Task: estimate the GGA-PBE result for the point defect O_i^× in SnGeSi2O8 (No. 5) (24-atom cell, chemical potentials of the pure elements).
Answer: formation enthalpy 1.7 eV

Q: What does PET-OMat-S+D3(BJ) (machine-learned potential) give for a neutral Hg vacancy (site 2 of 3) in Hg4TiGeSe8 (C2) (28-atom cell, from the pure elements)?
A: The formation enthalpy is 1.5 eV.

Task: estimate the GGA-PBE result for ordered Na0.75Li0.25F (No. 221).
Answer: atomic volume 12 Å^3/atom

Q: What does MACE-MPA-0 (machine-learned potential) give for the (1 0 1) surface plane of beta-cuprous mercuric iodide (16.2-Å-thick slab)?
A: The surface energy is 0.1 J/m2.

Task: estimate the LDA result for the (1 1 0) surface plane of FePt2Hg (No. 123) (6.1-Å-thick slab).
Answer: vacuum work function 4.9 eV

Task: estimate the HSE06@PBE result for the (10-10) surface plane of wurtzite boron phosphide (5.5-Å-thick slab).
Answer: electron affinity χ 4.2 eV

Q: What does HSE06@PBE give for zinc-blende Si0.5Ge0.5?
A: The calculated band gap is 1.1 eV.
Experiment gives Si0.5Ge0.5 (alloy, amorphous) an optical gap of 1.45 eV (film, hydrogenated a-Si,Ge:H, about 50 at.% Ge, glow discharge, Tauc plot).

Q: What does GGA-PBEsol give for the (100) surface of HgZn2S2Se (Imm2) (3.9 Å film)?
A: The ionisation energy is 5.8 eV.

Task: estimate the AM05 result for La2Bi (No. 139).
Answer: atomic volume 34 Å^3/atom

Q: What does PBEsol+D3 give for a free-standing 2D crystal of indium monotelluride (InTe) (No. 194) (3-layer stack)?
A: The ionisation energy is 4.7 eV.

Task: estimate the r²SCAN result for K2SbNbO6 (No. 25).
Answer: cell length a 3.978 Å, b-axis lattice constant 7.931 Å and unit-cell parameter c 4.008 Å

Task: estimate the GGA-PBEsol result for MgSn3O4 (No. 11).
Answer: CBM effective mass 0.35 m₀

Q: What does r²SCAN give for Ga3In2AsSb4 (No. 8)?
A: The volumetric mass density is 5.551 g/cm³, the average nearest-neighbor distance ⟨dNN⟩ is 2.618 Å, the cell length a is 14.51 Å, the b-axis lattice constant is 4.395 Å, the unit-cell parameter c is 10.77 Å and the interaxial angle β in the conventional cell is 119.3 °.

Q: What does GGA-PBEsol give for SnGe2S5O (No. 1) (remark: doubtful)?
A: The directional harmonic mean hole mass ⟨1/mh*⟩⁻¹ is 1.121 m₀.

Q: What does LDA give for ordered ZnSe0.5Te0.5 (No. 160)?
A: The atomic volume is 25 Å^3/atom.

Task: estimate the rev-vdW-DF2 result for the point defect Pb_i^× in PbCdSnTe3 (No. 156) (supercell of 24 atoms).
Answer: D(E) averaged from about 0.4 eV below to about 0.4 eV above EF 0.256 states/eV per atom

Task: estimate the SevenNet-l3i5 (machine-learned potential) result for yttrium niobate (YNbO4) (No. 4).
Answer: atomic volume 13 Å^3/atom
As measured, YNbO4 (C2/c) has a volume of 12.36 Å³/atom (diffraction).

Task: estimate the rSCAN result for the point defect v_Sn^× (site 1 of 2) in ordered Sn0.75Ge0.25O2 (No. 71) (24-atom cell, chemical potentials of the pure elements) (remark: doubtful: it includes the strain energy of another functional's geometry).
Answer: formation enthalpy 13.0 eV

Q: What does GGA-PBEsol give for a free-standing 2D crystal of PdTa2TeS2Se3 (remark: doubtful: it includes the strain energy of another functional's geometry)?
A: The enthalpy of formation is -0.7 eV atom⁻¹.

Task: estimate the GGA-PBE result for Ti4BNS2 (No. 164).
Answer: D(E) averaged from about 0.4 eV below to about 0.4 eV above EF 0.299 states/eV per atom

Task: estimate the GGA-PBEsol result for Sc2CS (P3m1).
Answer: calculated smallest direct gap 1.299 eV

Q: What does GGA-PBEsol give for BaPtSi3 (No. 107)?
A: The cell length a is 4.391 Å and the unit-cell parameter c is 9.944 Å.
Experiment gives it a = 4.409 Å (X-ray powder diffraction).

Task: estimate the r²SCAN result for the (0001) surface plane of beta-silicon nitride (No. 176) (7.3-Å-thick slab) (remark: doubtful: it includes the strain energy of another functional's geometry).
Answer: surface energy 3.0 J/m2
When Si3N4 (phase not stated) is measured, the mean surface energy is 1.8 J/m² (clean powder).

Task: estimate the GGA-PBE result for ordered Si0.5Ge0.5C (No. 123).
Answer: atomic volume 10 Å^3/atom